Calculated properties

## La2CoO4 [Cmce, #64], nonmagnetic calculation
DFT (r2SCAN) results
calculated energy gap: 0.00 eV

## Ca2LaNbO6 [P2_1/c, #14]
hybrid DFT (HSE06) results
calculated energy gap: 4.83 eV

## titanium trisulphide (TiS3) [P2_1/m, #11], sheared by +1.5% between the [010] and [001] axes
r2SCAN50 results
calculated energy gap: 3.52 eV
experimental value: TiS3 (P21/m): optical gap = 1.07 eV (at an unstated temperature, from the photocurrent's spectrum, on interconnected ribbons)

## iodine(V) fluoride (IF5) [Cmc2_1, #36]
r2SCAN+D3(BJ) results
calculated energy gap: 5.28 eV

## Sc2Al3BN6 [R3, #146]
hybrid DFT (HSE06) results
calculated energy gap: 4.57 eV

## BeSc2SiN4 [I-42m, #121], lattice fixed to that of BeAl2SiN4
hybrid DFT (HSE06) results
calculated energy gap: 2.03 eV

## CoIr2Ni3Si6 [P4mm, #99]
hybrid DFT (HSE06) results
calculated energy gap: 0.00 eV

## LiBi2NbO6 [R3, #146], ordered R3 structure with 40% unlike-atom pairs
HSE12s results
remark: doubtful: a label or description may not fit the structure that was computed
calculated energy gap: 3.48 eV

## AgPbSeF [P4/nmm], +2% biaxial strain in the (001) plane, other dimensions held
TASK results
calculated energy gap: 2.03 eV

## Fe3PtNi2 [P3m1, #156]
MS-PBEl results
calculated energy gap: 0.00 eV

## Al5N3As2 [I4/mmm, #139]
MS-B86bl results
calculated energy gap: 0.00 eV

## BaLi2Pd [Cmcm]
DFT (LDA) results
calculated energy gap: 0.00 eV

## Ca2CoBiO6 [C2/m]
DFT (r2SCAN) results
remark: doubtful
calculated energy gap: 0.58 eV

## Sn3Zr2SSe9 [P3m1, #156], under uniaxial strain of -1.5% in the [11-20] direction
HSE06+D3 results
calculated energy gap: 0.82 eV

## Nb2O5 [P-1]
QSGW results
calculated energy gap: 5.24 eV
experimental value: Nb2O5 (amorphous): band gap = 3.4 eV

## YNi4Cd [F-43m, #216], biaxially strained by -0.5% in the (001) plane
DFT (LDA) results
calculated energy gap: 0.00 eV

## Ta3Mo5 [Imm2, #44], biaxially strained by -1% in the (100) plane
OFR2 results
calculated energy gap: 0.00 eV

## nickel trialuminide (NiAl3) [Pmmm, #47], ε_biax = -2.4% in the (010) plane, all other strains zero
v2-sregTM results
calculated energy gap: 0.00 eV
experimental value: unstrained NiAl3 (Pnma): band gap = 0 eV (metallic, no gap)

## CuBS2 [P2_1, #4], under uniaxial strain of +0.75% in the [001] direction
hybrid DFT (HSE06) results
calculated energy gap: 2.24 eV
experimental value: CuBS2 (I-42d): optical gap = 3.61 eV (at an unstated temperature, by diffuse reflectance, on a powder)

## Cd5ZnS3Te3 [Cm]
DFT (r2SCAN) results
calculated energy gap: 1.09 eV

## Ga2CrTeO8 [Cmmm], on the lattice of In2CrTeO8
SOGGA11 results
calculated energy gap: 0.00 eV

## KAlSe2 [I-42d, #122]
DD-r2SCANH results
calculated energy gap: 4.57 eV

## cadmium diarsenide (CdAs2) [I4_122, #98], biaxially strained by +0.8% in the (100) plane
GLLB-SC results
calculated energy gap: 0.44 eV
experimental value: unstrained CdAs2 (tetragonal, I4122): band gap = 1.0 eV

## SrLa2ZrO6 [R-3, #148]
hybrid DFT (HSE06) results
calculated energy gap: 5.47 eV

## CdHg3Zn4Se8 [P3m1, #156]
r2SCANh results
calculated energy gap: 0.73 eV

## BaCaCu4O6 [P2_1/m, #11]
DFT (r2SCAN) results
calculated energy gap: 0.38 eV

## Cd2FeHgTe4 [Pmm2, #25]
hybrid DFT (HSE06) results
calculated energy gap: 1.47 eV

## NbS2H [R3m]
rMS-RPBEl results
calculated energy gap: 1.84 eV

## Lu2CN2O2 [P6_3/mmc, #194]
DFT-PBEsol results
calculated energy gap: 3.73 eV

## CaInBr3 [R3m, #160], lattice fixed to that of CaInCl3
DFT-PBEsol results
calculated energy gap: 3.31 eV

## Al2SiO5 [Pnnm, #58], sheared by +3.6% between the [100] and [001] axes
DFT-PBEsol results
calculated energy gap: 4.86 eV
experimental value: unstrained Al2SiO5 (andalusite, Pnnm): band gap = 9.2 eV (300 K, normal-incidence specular reflectance)

## CdS [P3m1], on the lattice of HgS
MN15-L results
calculated energy gap: 1.68 eV
experimental value: unstrained CdS (phase not stated): band gap = 2.43 eV (298 K, direct, bulk value)